Calculated properties

- YZnAs (P-6m2): DFT-r2SCAN (remark: doubtful) direction-averaged ω<sub>p</sub> 2.402 eV, bare in-plane plasma frequency ω<sub>p</sub>,ab 2.429 eV
- Co2SbAsS2 (P21), +3% uniaxial strain along [001], other dimensions held: DFT-r2SCAN wavenumber of the lowest-lying optical phonon at the Brillouin zone centre (negative if imaginary) 125.8 cm⁻¹
- TaCo3 (Pmmn): DFT (LDA) magnetic moment 0.54 μB per atom
- RuGa<sub>2</sub> (Fddd), at 3 GPa: HSE03 calculated bandgap 0.45 eV [measured: RuGa2 (Fddd) at ambient pressure: band gap 0.36 eV (polycrystal, 95% dense, Arrhenius fit of resistivity above 500 K)]
- W<sub>2</sub>Ru (P4/mmm), on the lattice of Ta2Ru: DFT (LDA) DOS within ~0.2 eV of E<sub>F</sub> 1.422 states/eV per atom
- BaTaN<sub>2</sub> (R-3m): DFT-HSE06 wavenumber of the lowest-lying optical phonon at the Brillouin zone centre (negative if imaginary) 66.42 cm⁻¹
- W<sub>7</sub>Ir (Pm-3): DFT (LDA) (remark: doubtful) DOS within ~0.2 eV of E<sub>F</sub> 0.618 states/eV per atom
- WO3 (P4/nmm), +4.5% shear strain between [001] and [110]: DFT-PBEsol strain energy 5.226 meV atom⁻¹, shear component of the stress tensor 2.683 GPa
- Rb2AgRhH6 (P-3m1), -3% biaxial strain in the (0001) plane: r2SCAN+D3(BJ)-ATM strain energy 4.799 meV atom⁻¹, average in-plane stress (tensile positive) -1.724 GPa
- ScCoFeGe<sub>2</sub> (I-4m2), -0.75% biaxial strain in the (001) plane: DFT-r2SCAN cell volume per atom 14.5 Å^3/atom
- YZrCu<sub>2</sub>Al<sub>2</sub> (P-6m2), on the lattice of YZrCu2Ga2: PET-MAD-S 1.6 (machine-learned potential) (remark: without LO-TO splitting) top zone-centre optical mode 335 cm⁻¹
- Na3Sr3AsSb2 (P-62m), at 3 GPa: DFT-r2SCAN static relative permittivity 13.3